DFT results

Formula  Symmetry  Case  Method  Result  observed
YCuW2O8  P2/c  -  HSE  calculated E$_g$ (direct) 2.25 eV  -
LuLaO$_3$  Pnma  -  r²SCAN  density 8.16 g cm⁻³; energy relative to competing phases -10 meV atom⁻¹; atomisation energy per atom 7.11 eV/atom  -
Zr$_3$ON  R$\bar{3}$  -  r²SCAN  line resistivity at 8 nm linewidth and 300 K (square cross-section, r2SCAN with any spin-orbit coupling correction) 65.6 μΩ-cm; Drude relaxation time at 300 K 6.96 fs; phonon-limited resistivity at 77 K from the Ziman formula (r2SCAN, including any spin-orbit correction) 8.23 μΩ-cm; r2SCAN plasma frequency 2.98 eV; temperature coefficient of the phonon-limited resistivity at 300 K (r2SCAN, with any spin-orbit correction) 0.407 % per K; resistivity anisotropy ρ$_{max}$/ρ$_{min}$ (r2SCAN, with any spin-orbit correction) 1.89  -
SrGa2Te4  Cccm  -  HSE06 with spin-orbit coupling where it matters, over all directions  conduction-band effective mass 0.24 mₑ  -
BiCu3S4  Pmn21  -  r²SCAN  density 5.44 g cm⁻³; energy relative to competing phases 39 meV atom⁻¹; atomisation energy per atom 3.51 eV/atom; DOS at the Fermi level 0.78 per eV per atom  -
ZnAg$_2$SiO$_4$  Pc  -  HSE  calculated bandgap 2.23 eV  -
Sc$_4$YO  Cmcm  -  r²SCAN  density 3.75 g cm⁻³; energy relative to competing phases 134 meV atom⁻¹; atomisation energy per atom 4.79 eV/atom; DOS at the Fermi level 0.89 per eV per atom  -
SnCu$_2$Tl$_2$Te$_4$  Fmm2  -  strained cells' levels (r2SCAN, without spin-orbit coupling)  conduction-band deformation potential 1.3 eV  -
SrPdIn6  P4/mmm  -  r²SCAN  intermediate-to-maximum principal plasma frequency ratio 1; flat-surface absorptance averaged over the solar spectrum 34 %; daylight transmittance at a film thickness of 10 nm 19 %; localized surface plasmon resonance quality factor −ε$_1$/ε$_2$ at 532 nm 0.376; reflectance (532 nm) 63 %; polarised reflectance contrast ΔR at 532 nm 7 points  -
In$_2$Ba$_3$P$_4$  C2/c  -  an optimally tuned hybrid (PBE-based, with a spin-orbit correction)  calculated optimally tuned hybrid-functional separation between the lowest direct gap and the fundamental gap 0.00 eV  -
AlZnAg$_2$  Pmm2  -  r²SCAN  magnetic moment per atom 0.00 Bohr magnetons per atom  -
IrRe  P$\bar{6}$m2  -  the Boltzmann equation for a metal (r2SCAN, scaled by Ziman's formula, with PBEsol's spin-orbit correction)  phonon-limited resistivity at 77 K from the Ziman formula (r2SCAN, including any spin-orbit correction) 1.39 μΩ-cm  -
Cr$_2$Mo  Fd$\bar{3}$m  -  r2SCAN+rVV10  volume 12.8 Å^3/atom  -
HgCuSeCl  Pbam  -  r2SCAN+rVV10  volume 23.4 Å^3/atom  volume = 23.54 Å³/atom (diffraction)
AlScCO  P6$_3$mc  -  r2SCAN, at 300 K with vibrations  V(300 K) from r2SCAN with phonon contributions 11.72 Å^3/atom  AlScCO (R-3m): volume = 11.55 Å³/atom (293 K, diffraction)
Ga$_4$CaO$_7$  C2/c  temperature: 300, mass of: Ca, mass: 10.0  Boltzmann equation in r2SCAN, with Ca's mass set to 10  wave-like tunneling fraction of the lattice thermal conductivity at 300 K from the Boltzmann transport equation in r2SCAN with the mass of one element altered 5.39 %; 4-phonon to total scattering rate ratio τ$_{4ph}$⁻¹/τ$_{tot}$⁻¹ for heat-carrying modes with one element's mass rescaled (phonon BTE, r2SCAN, 300 K) 9.2 %; mean free path Λ$_{50}$ at which the normalized cumulative κ$_{lat}$ reaches 0.5 (r²SCAN BTE, one element's mass modified, T = 300 K) 44.4 nm; lattice thermal conductivity along the a axis at 300 K from the Boltzmann transport equation in r2SCAN with the atomic mass of one element changed 6.73 W m-1 K-1; κ$_l$,b (300 K, BTE, r2SCAN, mass substitution on one element) 6.54 W m-1 K-1; phonon thermal conductivity in the c direction at 300 K from the BTE with r2SCAN force constants and one element assigned a different mass 10.49 W m-1 K-1  -
MnU  Fd$\bar{3}$m  (221)-oriented surface  GGA-PBEsol  surface formation energy 2.55 J m⁻²  -
ZnNa$_4$P$_2$  R$\bar{3}$m  -  Boltzmann equation in r2SCAN+rVV10  wave-like tunneling fraction of the lattice thermal conductivity at 300 K from the Boltzmann transport equation with r2SCAN 9.00 %; max-to-min anisotropy ratio of the phonon thermal conductivity at 300 K from r²SCAN BTE calculations 1.27; smallest principal value of the lattice thermal conductivity tensor at 300 K from the Boltzmann transport equation with r²SCAN 2.19 W m-1 K-1; mean phonon Γ/ω at 300 K (r2SCAN BTE) 3.50 %; lattice thermal conductivity (κ$_{xx}$ + κ$_{yy}$ + κ$_{zz}$)/3 at 300 K (r2SCAN, BTE) 2.57 W m-1 K-1  -
Cd$_2$Dy  P6/mmm  (11$\bar{2}$2)-oriented surface  r²SCAN  E$_{vac}$ − E$_F$ 3.54 eV  -
In$_2$Te$_2$S  Cc  temperature: 600, bands: hse06, carriers: electrons, doping: 19  perturbation theory (r2SCAN)  ε$_∞$ (AMSET input) 7.5  -
In$_6$PtK  P4/mmm  (112)-oriented surface  r²SCAN  E$_{vac}$ − E$_F$ 3.76 eV  -
Ta$_4$Ba$_3$O$_{12}$  Im$\bar{3}$m  -  GGA-PBEsol  E$_{form}$ -3.04 eV/atom  -
CaBaGe  Pnma  -  HSE  p-type Fermi surface complexity factor calculated with the HSE06 hybrid functional 3.7; smallest eigenvalue of the HSE06 hole effective mass tensor 0.74 mₑ; largest principal hole effective mass (HSE06) 5.04 mₑ; minimum same-k energy spacing between the topmost valence band and the next near the valence band maximum in HSE06 0.09 eV; assured hole Fermi surface complexity factor (HSE06) 3.7; assured hole DOS mass m$_{dh}$ calculated with the HSE06 hybrid functional 2.75 mₑ  -
Li2SbF5  Cm  -  HSE  calculated E$_g$ (direct) 6.73 eV; calculated E$_g$ (with SOC) 6.42 eV  -
AgSe$_6$Br$_2$  P$\bar{1}$  (100)-oriented surface  r²SCAN  surface formation energy 0.10 J m⁻²  -
monoclinic MoGd$_2$O$_6$  -  -  HSE06, on the structure from r2SCAN, of the electrons alone, at long wavelengths  optical anisotropy Δn 0.072; RI 2.052  -
ZrHf$_4$N$_5$  R3m  -  r²SCAN  K$_0$ 271 GPa  -
InHf$_2$N  P6$_3$/mmc  temperature: 300, grain: 20, mass of: N, mass: 56.0  Boltzmann equation in r2SCAN, with N's mass set to 56  mean phonon Γ/ω at 300 K (r2SCAN BTE, atomic mass of one species altered) 0.51 %; wave-like tunneling fraction of the lattice thermal conductivity at 300 K from the Boltzmann transport equation in r2SCAN with the mass of one element altered 0.85 %; 4-phonon to total scattering rate ratio τ$_{4ph}$⁻¹/τ$_{tot}$⁻¹ for heat-carrying modes with one element's mass rescaled (phonon BTE, r2SCAN, 300 K) 8.9 %; mean free path Λ$_{50}$ at which the normalized cumulative κ$_{lat}$ reaches 0.5 (r²SCAN BTE, one element's mass modified, T = 300 K) 29.5 nm  -
OsSi$_2$  Cmce  (110)-oriented surface  r²SCAN  E$_{vac}$ − E$_F$ 4.92 eV  -
NaP$_5$  Pnma  -  r²SCAN  calculated bandgap 1.58 eV  -
Pd$_{25}$Ge$_9$  P$\bar{3}$  (10$\bar{1}$0)-oriented surface  r2SCAN+rVV10  surface formation energy 1.69 J m⁻²  -
GaZn$_2$AgSe$_4$  I$\bar{4}$2m  -  PBEsol, with the gap widened to HSE06's  optical dielectric constant ε$_∞$ with the gap opened to match HSE06 6.8; static dielectric constant ε$_0$ with a scissor correction to the HSE06 gap 9.7  -